DFT results

Within HSE06, the Pb3S2Se(100) surface [C2/m, monoclinic] (t_film = 6.4 Å) is found to have an electron affinity χ of 4.17 eV.
Within rVV10, a (0001) film of Ni2In3 (roughly 11 Å in thickness, outermost In sites occupied by Ag) is found to have a mean density of states in a window of roughly ±0.2 eV centred on E_F of 0.561 states/eV per atom.
SrCuO2 [Cmcm] was studied in PBE, where its mean density of states in a window of roughly ±0.4 eV centred on E_F equals 0.168 states/eV per atom.
Within PBEsol, the (001) surface of LiAlO2 [P41212] (7.8 Å film) is found to have an electron affinity χ of 2.56 eV.
The point defect W_Bi in maslovite (PtBiTe) (12.5% W-doped) was studied in r²SCAN+rVV10, where its mean density of states in a window of roughly ±0.4 eV centred on E_F equals 0.460 states/eV per atom.
Within PBEsol, In4Al2P3As3 [Cm, monoclinic] is found to have a V/N of 24.9 A^3/atom.
The point defect V_N^0 in HfN [P63/mmc, hexagonal] (biaxially strained by -3% in the (0001) plane, supercell of 36 atoms, hafnium-rich) was studied in r2SCAN (remark: doubtful: it includes the strain energy of another functional's geometry), where its defect formation energy equals 0.15 eV.
The point defect V_Si^0 (site 8 of 8) in HfTi7Si8 [Pm, monoclinic] (32-atom host supercell, chemical potentials taken from the elemental phases) was studied in r2SCAN, where its defect formation energy equals 2.69 eV.
Sb substituting for Si in 2H-SiC [P63mc] (under -0.75% of biaxial strain in the (0001) plane, 25% Sb) was studied in r2SCAN, where its M_tot per cell equals 1 μ_B and its maximum local spin moment equals 0.358 μ_B.
Within r²SCAN+D3(BJ), a sheet of β-InSe [P63/mmc] (2 layers) is found to have an electron affinity χ of 4.41 eV. Experiment gives InSe (layered, R3m) an electron affinity of 4.45 eV (few layers).
Within PBE, the B1 InN(110) surface (t_film = 10.0 Å) is found to have an average nearest-neighbor distance ⟨d_NN⟩ of 2.269 Å, a vertical distance between the film's topmost and bottommost nuclei of 8.249 Å and a minimum interatomic distance of 2.211 Å.
Within LDA, the (110) surface of chalcopyrite MgSiN2 [I-42d] (9.8 Å film) is found to have an electron affinity χ of 2.85 eV.
the GaAlAs2(11-20) surface [R3m, rhombohedral] (t_film = 10.0 Å) was studied in PBEsol, where its calculated E_g equals 0.65 eV.
Within r2SCAN, V6BiSb3 [R3m, rhombohedral] is found to have a V/N of 18.0 A^3/atom.
Within r2SCAN, the point defect V_O^0 (site 3 of 3) in Nb2O5 [Pbam, orthorhombic] (28 atoms/cell) is found to have an average outward relaxation of the first-neighbor shell around the defect of 0.526 Å and a maximum atomic displacement in the host lattice of 0.529 Å.
A sheet of Sn3GeS4Se4 [P3m1, trigonal] (2L) was studied in HSE06@PBE (remark: doubtful), where its electron affinity χ equals 5.69 eV.
P substituting for Se (site 1 of 3) in HfSSe [P3m1] (1 in 12) was studied in PBE+D3(BJ) (remark: doubtful), where its M_tot per cell equals 0.332 μ_B and its maximum local spin moment equals 0.033 μ_B.
Within SevenNet-l3i5 (machine-learned potential), TiO2 [P3121, trigonal] is found to have a V/N of 20.2 A^3/atom. When TiO2 (P42/mnm) is measured, the volume is 10.41 Å³/atom (diffraction).
Within PBE, Hf substituting for Nb in Li2TaNbO6 [R3] (1 in 4) is found to have a calculated largest energy gap near the Fermi level of 3.392 eV and a calculated energy of the lowest unoccupied state relative to the highest occupied state of 0.000 eV.
the Ni2B(100) surface [I4/mcm, tetragonal] (t_film = 9.8 Å) was studied in WC (remark: doubtful: it includes the strain energy of another functional's geometry), where its surface energy σ equals 3.06 J/m2.
Pb2LaNbS2O4 [Pmm2, orthorhombic] was studied in PBEsol, where its E_f equals -1.63 eV/atom.
Within PBEsol, a neutral In-on-Ga antisite (site 3 of 4) in InGa2AsSb2 [Cm] (36-atom cell) is found to have an average outward relaxation of the first-neighbor shell around the defect of 0.129 Å and a maximum atomic displacement in the host lattice of 0.135 Å.
Within LDA, RuSi2 [Fm-3m] is found to have a mean density of states in a window of roughly ±0.4 eV centred on E_F of 0.626 states/eV per atom.
Within PBEsol, a neutral P-on-In antisite in InBP2 [R3m] (28-atom cell, from the pure elements) is found to have a defect formation energy of -0.65 eV.
Within PET-OMat-S (machine-learned potential), NaLiTi2O4 [C2/m] is found to have a Voigt–Reuss–Hill shear modulus of 69.48 GPa, a Young's modulus (Voigt–Reuss–Hill average) of 172.7 GPa, a highest zone-center phonon frequency of the computed cell of 551.3 cm-1, a ν_H of 0.243, a polycrystalline longitudinal sound velocity of 7.255 km/s and a transverse sound velocity v_t of the polycrystalline aggregate of 4.229 km/s.
Within r2SCAN, AlHf2NbO8 [I-4] is found to have a mass density of 8.027 g/cm³, an average nearest-neighbor distance ⟨d_NN⟩ of 1.888 Å, a lattice parameter along the a axis of 4.918 Å, a lattice constant c of 10.35 Å and an average nearest-neighbor distance around Hf (CN = 8) of 2.185 Å.
Hf4TaC5 [I4/m, tetragonal] was studied in r2SCAN, where its E_f equals -1.12 eV/atom.
The point defect Sn_V in sulvanite Cu3VS4 (1 of 4 replaced) was studied in r²SCAN+D3(BJ)-ATM, where its calculated largest energy gap near the Fermi level equals 1.242 eV and its calculated energy of the lowest unoccupied state relative to the highest occupied state equals 0.000 eV. Experimentally, undoped Cu3VS4 (P-43m) has an optical gap of 1.3 eV (at an unstated temperature, by infrared absorption).
The (10-10) surface of PdTe2 [P-3m1] (17.7 Å film) was studied in PBE, where its electron work function equals 4.72 eV.
Within WC, In substituting for Cd (site 3 of 5) in Cd5S4Se [Cm] (1 in 15) (remark: doubtful: it includes the strain energy of another functional's geometry) is found to have a substitutional energy of 0.77 eV.
the In3P2As(11-20) surface [P3m1, trigonal] (t_film = 8.4 Å) was studied in LDA, where its electron affinity χ equals 4.19 eV.
Within PET-OMAD-S (machine-learned potential), HfTiB4 [Immm] is found to have an E_f of -1.06 eV/atom.